Computed values

We ran MACE-MPA-0+D3(BJ) (machine-learned potential) on rutile tin(IV) oxide (at 12 GPa) and found that its average volume per atom is 11.7 Å3/atom. Experimentally, SnO2 (P42/mnm) at ambient pressure has a volume of 11.97 Å³/atom (diffraction).
We ran DFT (PBEsol) on cubic CuZr [Pm-3m, No. 221] (-1.5% biaxial strain in the (111) plane) and found that its average volume per atom is 16.7 Å3/atom.
We ran r2SCAN+D3(BJ)-ATM on monoclinic WMo₃S₈ [Cm, No. 8] (+1.5% uniaxial strain along [001]) and found that its average volume per atom is 18.3 Å3/atom.
When orthorhombic HfNbTi₂O₈ [Pmmm, No. 47] is calculated with PET-OMat-S (machine-learned potential), the average volume per atom is 11.7 Å3/atom.
When fluorite-type silicon(IV) oxide is calculated with rigid-ion Morse (force field), the average volume per atom is 8.2 Å3/atom. Experimentally, SiO2 (P3221) has a volume of 12.54 Å³/atom (diffraction).
We ran DFT (PBE) on YCoSi [Pnma] and found that its average volume per atom is 16.7 Å3/atom.
When hexagonal AlBN₂ [P-6m2, No. 187] (at 0.5 GPa) is calculated with PBE+D3, the average volume per atom is 12.2 Å3/atom.
We ran PET-MAD-S 1.6+D3(BJ) (machine-learned potential) on trigonal SnGeS₄ [P3m1, No. 156] and found that its average volume per atom is 21.3 Å3/atom.
We ran DFT (r2SCAN) on tetragonal SnSi₇ [P-4m2, No. 115] and found that its average volume per atom is 21.7 Å3/atom.
When hexagonal NbMoS₄ [P-6m2, No. 187] (+0.75% uniaxial strain along [11-20]) is calculated with GFN1-xTB (tight binding), the average volume per atom is 17.1 Å3/atom.
When D019 Ti₃Sn [P6₃/mmc, No. 194] is calculated with PET-OMAD-S (machine-learned potential), the average volume per atom is 17.3 Å3/atom.
We ran DFT (PBE) on MnAlSn [P4/nmm] and found that its average volume per atom is 17.6 Å3/atom.
We ran PET-OMat-S (machine-learned potential) on Ga3Al5N3As5 [Cm] and found that its average volume per atom is 19.0 Å3/atom.
We ran MACE-MPA-0+D3(BJ) (machine-learned potential) on monoclinic Sc₂GeSiO₇ [Cm, No. 8] (-1.5% biaxial strain in the (001) plane) and found that its average volume per atom is 12.0 Å3/atom.
When orthorhombic In₃PAs₂ [Imm2, No. 44] is calculated with GFN1-xTB (tight binding), the average volume per atom is 27.5 Å3/atom.
When monoclinic B₄N₃P [Cm, No. 8] (+0.75% biaxial strain in the (001) plane) is calculated with GFN1-xTB (tight binding), the average volume per atom is 7.5 Å3/atom.